{"compound": "MoO3", "space_group": "P4/ncc", "method": "B3PW91", "calculated E_gap [eV]": 1.73, "lab value": "MoO3 (orthorhombic alpha-MoO3, Pnma): band gap = 3.2 eV"}
{"compound": "HfNbSnC", "space_group": "P-3m1", "method": "WC", "calculated E_gap [eV]": 0.00}
{"compound": "K2H2S", "space_group": "I4/mmm", "method": "DSH", "calculated E_gap [eV]": 5.97}
{"compound": "CsK2ScP2O8", "space_group": "P-3m1", "system": "+2.4% uniaxial strain along [11-20], other dimensions held", "method": "DFT (PBEsol)", "calculated E_gap [eV]": 4.06}
{"compound": "GaAl2N3", "space_group": "P3m1", "system": "+2% biaxial strain in the (0001) plane", "method": "DD-r²SCANH", "calculated E_gap [eV]": 4.80, "lab value": "GaAl2N3 (alloy, P63mc): band gap = 4.87 eV (film, optical transmittance and reflectance)"}
{"compound": "MgSbO3", "space_group": "R-3", "method": "HSE06 hybrid DFT", "calculated E_gap [eV]": 2.97}
{"compound": "Ga4PAs2Sb", "space_group": "R3m", "system": "on the lattice of In4PAs2Sb", "method": "HSE06 hybrid DFT", "calculated E_gap [eV]": 0.00}
{"compound": "Mg4SeTe3", "space_group": "R3m", "system": "-0.8% biaxial strain in the (0001) plane", "method": "GW (G0W0@r²SCAN)", "calculated E_gap [eV]": 3.48}
{"compound": "MoAuAl", "space_group": "I4mm", "system": "on the lattice of NbAuAl", "method": "WC", "calculated E_gap [eV]": 0.00}
{"compound": "Cd3HgSTe3", "space_group": "P3m1", "system": "-1% uniaxial strain along [11-20]", "method": "SOGGA11-X", "calculated E_gap [eV]": 2.07}
{"compound": "CoPt2Ni", "space_group": "P2/m", "system": "+2.4% biaxial strain in the (001) plane", "method": "HSE12", "calculated E_gap [eV]": 0.00}
{"compound": "cubic AlN", "space_group": "F-43m", "system": "+4.5% uniaxial strain along [001], other dimensions held", "method": "DD-RSH-CAM", "calculated E_gap [eV]": 5.24, "lab value": "unstrained AlN (zinc blende, F-43m): band gap = 5.34 eV (indirect)"}
{"compound": "WPt3In2", "space_group": "P4/mmm", "method": "SCAN+rVV10", "calculated E_gap [eV]": 0.00}
{"compound": "Li2BaSe2", "space_group": "P-3m1", "system": "on the lattice of Li2SrSe2", "method": "HSE06 hybrid DFT", "calculated E_gap [eV]": 3.33}
{"compound": "Mg2SnGeSe6", "space_group": "R3", "method": "vdW-DF-cx", "calculated E_gap [eV]": 0.00}
{"compound": "VBiO5", "space_group": "C2/c", "method": "BLYP", "calculated E_gap [eV]": 0.98}
{"compound": "Hf4Ta4SiGe3", "space_group": "Amm2", "method": "HSE06 hybrid DFT", "calculated E_gap [eV]": 0.00}
{"compound": "Mn2N", "space_group": "P63/mmc", "system": "+3.6% biaxial strain in the (0001) plane, other dimensions held", "method": "HSE06 hybrid DFT", "calculated E_gap [eV]": 0.00}
{"compound": "L12 FePt3", "space_group": "Pm-3m", "method": "rVV10", "remark": "not the ground state", "calculated E_gap [eV]": 0.00}
{"compound": "AgGaSSe", "space_group": "I212121", "system": "on the lattice of AgInSSe", "method": "GW (G0W0@r²SCAN)", "calculated E_gap [eV]": 1.47, "lab value": "AgGaSSe (alloy, I-42d): band gap = 2.33 eV (nanostructure, UV-vis absorption edge extrapolation)"}
{"compound": "SnPtS2TeSe", "space_group": "C2/m", "method": "SCAN+rVV10", "calculated E_gap [eV]": 0.68}
{"compound": "TaFeNi2", "space_group": "I4/mmm", "method": "PBEsol+DMFT", "calculated E_gap [eV]": 0.00}
{"compound": "NaMgSb", "space_group": "P4/nmm", "method": "HSE06 hybrid DFT", "calculated E_gap [eV]": 1.57}
{"compound": "ScTaO4", "space_group": "I-4m2", "system": "-2.25% uniaxial strain along [001]", "method": "OFR2", "calculated E_gap [eV]": 2.68}
{"compound": "CsRbK2ZnSb2", "space_group": "R3m", "system": "on the lattice of CsRbK2ZnAs2", "method": "DFT (PBEsol)", "calculated E_gap [eV]": 1.03}
{"compound": "CdHgZn2S4", "space_group": "R3m", "system": "-1.5% uniaxial strain along [11-20]", "method": "HSE06 hybrid DFT", "calculated E_gap [eV]": 1.61}
{"compound": "In3BPSb3", "space_group": "R3m", "method": "r²SCAN+SOC", "calculated E_gap [eV]": 0.00}
{"compound": "wurtzite CdSe", "space_group": "P63mc", "method": "DD-RSH-CAM", "calculated E_gap [eV]": 2.00, "lab value": "band gap = 1.75 eV (n-type)"}
{"compound": "MgHfO3", "space_group": "R3c", "method": "r²SCANh", "calculated E_gap [eV]": 6.78}
{"compound": "ScInS2", "space_group": "P63/mmc", "system": "-4.5% biaxial strain in the (0001) plane", "method": "r²SCANh", "calculated E_gap [eV]": 1.07}
{"compound": "BaHgSe2", "space_group": "Amm2", "system": "+1% uniaxial strain along [100]", "method": "HSE06 hybrid DFT", "calculated E_gap [eV]": 1.92, "lab value": "unstrained BaHgSe2 (Pmc21): band gap = 1.56 eV (optical diffuse reflectance spectroscopy)"}
{"compound": "SbP3O4F4", "space_group": "P1", "system": "on the lattice of AsP3O4F4", "method": "HSE06+D3(BJ)", "remark": "doubtful: it relaxed to a cell whose proportions differ from the given one's by over 8%", "calculated E_gap [eV]": 4.77}